Volume: theory against experiment

### C7H8N2O2 (P-1)
| source | value | notes |
|---|---|---|
| HSE06+D3(BJ) | 9.601 Å³/atom | calculated |
| DFT (LDA) | 8.524 Å³/atom | calculated |
| vdW-DF2 | 9.718 Å³/atom | calculated |
| rVV10 | 9.079 Å³/atom | calculated |
| r²SCAN+D3(BJ) | 9.235 Å³/atom | calculated |
| lab | 10.10 Å³/atom | 223 K, diffraction |

### Mg2RuH4 (Cmcm)
| source | value | notes |
|---|---|---|
| r²SCANh | 9.91 Å³/atom | calculated |
| r²SCAN+rVV10 | 9.87 Å³/atom | calculated |
| DFT-PBE | 10.17 Å³/atom | calculated |
| DFT-r2SCAN | 9.97 Å³/atom | calculated |
| lab | 10.00 Å³/atom | diffraction |

### C6H8ClNO3 (P21/c)
| source | value | notes |
|---|---|---|
| r²SCAN+rVV10 | 9.98 Å³/atom | calculated |
| lab | 10.65 Å³/atom | 298 K, diffraction |

### D022 NbPd3
| source | value | notes |
|---|---|---|
| PET-OMAD-S (machine-learned potential) | 14.97 Å³/atom | calculated |
| DFT-r2SCAN | 15.27 Å³/atom | calculated |
| r²SCAN+D3(BJ) | 15.02 Å³/atom | calculated |
| DFT-HSE06 | 15.12 Å³/atom | calculated |
| DFT-PBE | 15.58 Å³/atom | calculated |
| lab | 14.90 Å³/atom | diffraction |
| lab | 15.01 Å³/atom | diffraction |

### rock-salt UO
| source | value | notes |
|---|---|---|
| DFT-r2SCAN | 14.44 Å³/atom | calculated |
| DFT-PBE | 14.32 Å³/atom | calculated |
| DFT (LDA) | 13.51 Å³/atom | calculated |
| PBE0 | 14.6 Å³/atom | calculated |
| DFT-PBEsol | 13.74 Å³/atom | calculated |
| lab | 14.89 Å³/atom | diffraction |

### Si2ON2 (Cmc21)
| source | value | notes |
|---|---|---|
| DFT-HSE06 | 11.89 Å³/atom | calculated |
| PET-OMAD-S (machine-learned potential) | 11.99 Å³/atom | calculated |
| vdW-DF | 12.16 Å³/atom | calculated |
| DFT-PBEsol | 11.99 Å³/atom | calculated |
| MS1 | 11.96 Å³/atom | calculated |
| lab | 11.82 Å³/atom | diffraction |
| lab | 11.76 Å³/atom | diffraction |
| lab | 11.70 Å³/atom | diffraction |

### Cu2Hg2SF6 (Fd-3m)
| source | value | notes |
|---|---|---|
| DFT-r2SCAN | 14.07 Å³/atom | calculated |
| lab | 14.06 Å³/atom | diffraction |

### Y6FeSb2 (P-62m)
| source | value | notes |
|---|---|---|
| DFT-PBEsol | 25.87 Å³/atom | calculated |
| DFT (LDA) | 24.92 Å³/atom | calculated |
| DFT-r2SCAN | 27.55 Å³/atom | calculated |
| DFT-PBE | 27.19 Å³/atom | calculated |
| r²SCAN+rVV10 | 27.2 Å³/atom | calculated |
| lab | 26.85 Å³/atom | diffraction |

### NaCuPO4 (P21/c)
| source | value | notes |
|---|---|---|
| r²SCAN+U | 10.92 Å³/atom | calculated |
| DFT-r2SCAN | 10.94 Å³/atom | calculated |
| lab | 10.92 Å³/atom | 297 K, diffraction |

### BiCdS2Br (C2/m)
| source | value | notes |
|---|---|---|
| r²SCAN+rVV10 | 24.78 Å³/atom | calculated |
| AM05 | 24.83 Å³/atom | calculated |
| DFT-r2SCAN | 25.43 Å³/atom | calculated |
| DFT-PBE | 26.03 Å³/atom | calculated |
| DFT (LDA) | 23.93 Å³/atom | calculated |
| lab | 24.94 Å³/atom | 293 K, diffraction |

### K3Zr(SO4)F5·H2O (P21/c)
| source | value | notes |
|---|---|---|
| DFT-r2SCAN | 14.3 Å³/atom | calculated |
| lab | 14.51 Å³/atom | diffraction |

### C2HN3PbS (Pbca)
| source | value | notes |
|---|---|---|
| r²SCAN+rVV10 | 15.11 Å³/atom | calculated |
| lab | 15.30 Å³/atom | 296 K, diffraction |